Computed values

Mo2RuCu (No. 99) by PET-OMAD-S (machine-learned potential) => B_0 253 GPa
SrZnInAl2 (No. 44) by HSE06 => calculated VBM–CBM gap 0.00 eV
NiZnGe (No. 47) by HSE06 => minimum optical phonon frequency ω_min at the Γ point (imaginary modes negative) 78.62 cm-1
InSnF5 (No. 71), under biaxial strain of -1.5% in the (001) plane by PBEsol => strain energy E_s 3.048 meV per atom, half-trace of the in-plane stress tensor (compression negative) -1.679 GPa
Zr3Ru2NbN6 (No. 156) by HSEsol => density of electronic states g(E) within roughly 0.4 eV on either side of the Fermi level 0.172 states/eV per atom
SnSi3 (No. 44), ε_[001] = +1.6%, uniaxial by optB88-vdW => calculated E_g^dir 0.272 eV
Pt3Cd2Cu (No. 164), in the Pt3Ag2Cu lattice by PBEsol (remark: without LO-TO splitting) => highest Γ-point phonon frequency 251 cm-1
Ni2In3 (No. 164) by WC => density of electronic states g(E) within roughly 0.2 eV on either side of the Fermi level 0.339 states/eV per atom
In3V2NiSe6 (No. 189) by r2SCAN (remark: doubtful: the cell and its end members may not have kept one structure) => mixing energy relative to InVSe2 and InNiSe2 in the P-6m2 structure 8.960 meV per atom
NaO3 (P21) by MACE-MPA-0 (machine-learned potential) (remark: without LO-TO splitting) => highest Γ-point phonon frequency 969 cm-1
Ti3Au (No. 139), in the Ti3Cu lattice by HSE06 (remark: doubtful) => Fermi velocity averaged over the Fermi surface 2.590 10⁵ m/s
PdSi (palladium monosilicide) (No. 129) by PET-OMAD-S (machine-learned potential) => atomic volume 14.0 Å³ per atom; vs experiment: PdSi (Pnma): volume = 14.65 Å³/atom (diffraction)
Ir2InPb (No. 123), in the Ir2InGa lattice by MS2 => calculated VBM–CBM gap 0.00 eV
NaInSe2 (No. 5) by DD-r2SCANH => calculated VBM–CBM gap 2.28 eV
CuPt-type PdAg by r2SCAN => density of electronic states g(E) within roughly 0.4 eV on either side of the Fermi level 0.707 states/eV per atom, maximum zone-centre phonon frequency ω_max of the modelled cell 179.1 cm-1
CsK2TlCl4 (P2/m), +1.6% biaxial strain in the (001) plane by HSE06 => atomic volume 35.9 Å³ per atom